crystal; symmetry; system; theory; remark; result; measured
Mn2FeSb; F-43m; -; LDA; -; average volume per atom 12.5 Å³ per atom; -
ScNb3; P2/m; -3% uniaxial strain along [100]; PET-OMat-S (machine-learned potential); -; "strain energy per atom 5.176 meV/atom; applied uniaxial stress (σ > 0 for tension) -3.105 GPa"; -
Li6Hf2O7; C2/c; -; SevenNet-0 (machine-learned potential); -; formation enthalpy -2.67 eV per atom; -
Zn3SSeTe; P3m1; -; PBE; -; "elastic stiffness c13 30.73 GPa; elastic stiffness c33 104.8 GPa; elastic stiffness c44 22.87 GPa; Hill-averaged Poisson ratio 0.291; longitudinal acoustic velocity (polycrystalline average) 4.241 km/s; shear sound speed (polycrystalline) 2.303 km/s"; -
ScGaN2; P3m1; +1% biaxial strain in the (11-20) plane; GLLB-SC; -; theoretical band gap Eg 3.46 eV; -
TaW2Mo2C5; P-6m2; P-6m2 order with 13% unlike pairs; revPBE; -; electronic DOS in a window of about ±0.4 eV centered on the Fermi energy 0.295 states/eV per atom; -
Au2Na; Fd-3m; -; PBE; without LO-TO splitting; highest Γ-point phonon frequency 192 cm⁻¹; -
Sc4InAl3N8; C2/m; -; PBEsol; -; electron band mass 0.47 mₑ; -
τ-AlMn; P4/mmm; -; PBE; -; "longitudinal acoustic velocity (polycrystalline average) 6.852 km/s; shear sound speed (polycrystalline) 4.013 km/s; Debye temperature from elastic constants 560.3 K"; -
Lu2Pt8GaSb; R3m; -; PBEsol; -; formation enthalpy -0.70 eV per atom; -
B6AlSb7; Cm; +2.4% uniaxial strain along [100], other dimensions held; PBE; -; "⟨dNN⟩ 2.333 Å; d_min(Sb–first shell) 2.301 Å; longest center-to-vertex distance in the Sb coordination polyhedron 2.631 Å"; -
silica (SiO2); P6_222; +1% biaxial strain in the (0001) plane; PW91; -; theoretical minimum direct energy gap 5.820 eV; unstrained SiO2 (P42/mnm): optical gap 8.75 eV (single crystal, 290 K, optical absorption threshold)
Nb2S5; C2/m; -; MACE-MPA-0 (machine-learned potential); -; average volume per atom 30.5 Å³ per atom; -
indium monosulfide (InS); -; isolated sheet, +1.5% biaxial strain in its plane; PBE; -; "strain energy per atom 2.531 meV/atom; mean in-plane 2D stress (positive = tensile) 1.062 N/m"; -
Si2SbAsTe5; P3m1; P3m1 order with 20% unlike pairs; rev-vdW-DF2; -; average volume per atom 27.7 Å³ per atom; -
21R-silicon carbide; -; +1.5% uniaxial strain along [0001], other dimensions held; Vashishta (force field); -; "strain energy per atom 3.030 meV/atom; applied uniaxial stress (σ > 0 for tension) 6.096 GPa"; -
NaMgAs; P4/nmm; -1.5% uniaxial strain along [100], other dimensions held; PBEsol; without LO-TO splitting; highest Γ-point phonon frequency 315 cm⁻¹; -
B3NPAs; Cm; at 2.5 GPa; GFN1-xTB (tight binding); -; average volume per atom 10.2 Å³ per atom; -
YInAl2O6; R32; on the lattice of LaYAl2O6; AM05; -; theoretical band gap Eg 2.08 eV; -
rutile titanium dioxide; -; +3% biaxial strain in the (110) plane, other dimensions held; LDA; -; "⟨dNN⟩ 1.966 Å; d_min(O–first shell) 1.955 Å; longest center-to-vertex distance in the O coordination polyhedron 2.031 Å"; -
CdZnSe2; P3m1; -; PBE; -; "elastic stiffness c33 93.07 GPa; elastic stiffness c44 16.27 GPa; Hill-averaged Poisson ratio 0.330; longitudinal acoustic velocity (polycrystalline average) 3.778 km/s; shear sound speed (polycrystalline) 1.901 km/s; Debye temperature from elastic constants 211.9 K"; -
Cu2SeTe; P-6m2; -1.6% uniaxial strain along [0001]; PET-OMAD-S (machine-learned potential); without LO-TO splitting; highest Γ-point phonon frequency 196 cm⁻¹; -
Zn2NCl; P3m1; +1% biaxial strain in the (0001) plane; PBE+D3(BJ); without LO-TO splitting; highest Γ-point phonon frequency 587 cm⁻¹; -
Zr3TiN4; R-3m; -; PBEsol; -; average volume per atom 11.2 Å³ per atom; -
GaAlAs2; P3m1; -1.5% biaxial strain in the (0001) plane; PET-OMAD-S+D3(BJ) (machine-learned potential); -; average volume per atom 21.6 Å³ per atom; -
Pd2Ni2GeSi3; Pm; -; MACE-MPA-0 (machine-learned potential); -; average volume per atom 13.8 Å³ per atom; -
HgSiN2; R-3m; at 2.5 GPa; PBE; doubtful; electronic DOS in a window of about ±0.2 eV centered on the Fermi energy 0.078 states/eV per atom; -
FeSb2; Pa-3; -; PET-OMat-S (machine-learned potential); -; relative energy E_rel (reference: Pnnm structure) 182.0 meV/atom; -
Hf2SSe3; P3m1; -; r²SCAN+rVV10; -; theoretical band gap Eg 0.67 eV; Hf2SSe3 (alloy, P-3m1): band gap 1.35 eV (300 K, optical absorption edge)
MnP-type platinum silicide; -; -; LAK; -; electronic DOS in a window of about ±0.2 eV centered on the Fermi energy 0.215 states/eV per atom; -
MnFePd6; Fm-3m; -; SevenNet-l3i5 (machine-learned potential); -; "isotropic shear modulus μ (Hill approximation) 67.44 GPa; E_VRH 178.7 GPa; elastic stiffness c11 226.3 GPa; elastic stiffness c12 141.7 GPa; elastic stiffness c44 92.21 GPa; Hill-averaged Poisson ratio 0.325"; -
In2GaAs3; P3m1; -; HSE06; -; theoretical band gap Eg 0.16 eV; -